nalipoite (NaLi2PO4): calculated and measured properties

### Volume
| source | value | notes |
|---|---|---|
| DFT-r2SCAN | 10.45 Å³/atom | calculated |
| measured | 10.57 Å³/atom | diffraction |

### Density
| source | value | notes |
|---|---|---|
| DFT-r2SCAN | 2.62 g/cm³ | calculated |
| measured | 2.58 g/cm³ | nalipoite, single crystal |